{"compound": "K2B2Se7", "space_group": "P-1", "system": "neutral Se interstitial, 44-atom cell, from the pure elements", "method": "GGA-PBEsol", "defect formation enthalpy ΔH_f [eV]": 0.94}
{"compound": "D022 TiAl3", "space_group": "I4/mmm", "system": "Sb substituting for Ti, 20% Sb", "method": "PBEsol+DMFT", "largest long-lived d-shell local moment in the paramagnetic state [Bohr magnetons]": 0.122, "maximum instantaneous local moment of a d shell [Bohr magnetons]": 1.669}
{"compound": "BiGdO4", "space_group": "P21/c", "method": "GGA-PBEsol", "lowest zone-center optical phonon frequency (negative if imaginary) [cm^-1]": 63.21}
{"compound": "RhV2W(110)", "space_group": "P4/mmm", "system": "6.4 Å film", "method": "r²SCAN", "calculated energy gap [eV]": 0.00}
{"compound": "F2IO2Rb(100)", "space_group": "Pca21", "system": "4.2 Å film", "method": "r²SCAN", "electron affinity [eV]": 2.37}
{"compound": "BaCrS2(100)", "space_group": "P4/nmm", "system": "6.8 Å film", "method": "HISS", "remark": "doubtful", "calculated energy gap [eV]": 1.47}
{"compound": "AuCu3-type Pd3Y(111)", "system": "4.7 Å film", "method": "GGA-PBEsol", "near-Fermi-level density of states (DOS, window half-width ≈ 0.2 eV) [states/eV per atom]": 0.536}
{"compound": "CdGeO6Te", "space_group": "P312", "method": "r²SCAN", "V/N [A^3/atom]": 12.0}
{"compound": "Ag2B2S3Se", "space_group": "C2", "method": "mBEEF", "calculated largest energy gap near the Fermi level [eV]": 2.367, "calculated HOMO-LUMO gap [eV]": 2.367}
{"compound": "KPZn", "space_group": "P63/mmc", "system": "point defect Te_P, 1 in 8", "method": "PET-MAD-S 1.6+D3(BJ) (machine-learned potential)", "substitutional energy [eV]": 0.04}
{"compound": "K2YSbTe4", "space_group": "P2/m", "method": "r²SCAN", "cell length a [Å]": 7.831, "b [Å]": 4.486, "lattice constant c [Å]": 8.563}
{"compound": "RbSbSr(101)", "space_group": "P4/nmm", "system": "9.3 Å film", "method": "rSCAN", "remark": "doubtful: it includes the strain energy of another functional's geometry", "surface energy γ [J m⁻²]": 0.31}
{"compound": "NbNi2Si2Ta", "space_group": "Pmn21", "method": "WC", "V/N [A^3/atom]": 13.3}
{"compound": "O1-NiO2", "space_group": "P-3m1", "system": "point defect Cd_Ni, 11.1% Cd", "method": "r2SCAN+D3(BJ)", "cell length a [Å]": 2.833, "lattice constant c [Å]": 4.368, "average of the 6 shortest interatomic distances from the doping site [Å]": 2.103, "relative change in mean atomic volume [%]": 3.743}
{"compound": "BiSb3Te6", "space_group": "Pm", "system": "two-dimensional structure, 1 layer", "method": "r2SCAN+D3(BJ)", "calculated energy gap [eV]": 0.99, "experimental value": "bulk BiSb3Te6 (alloy, R-3m): band gap 0.17 eV (FTIR absorption edge)"}
{"compound": "stannite Cu2HgSiTe4", "space_group": "I-42m", "system": "Pb substituting for Hg, 1 in 4", "method": "r²SCAN", "cell length a [Å]": 6.235, "lattice constant c [Å]": 11.76, "average of the 4 shortest interatomic distances from the doping site [Å]": 3.065, "relative change in mean atomic volume [%]": 2.007}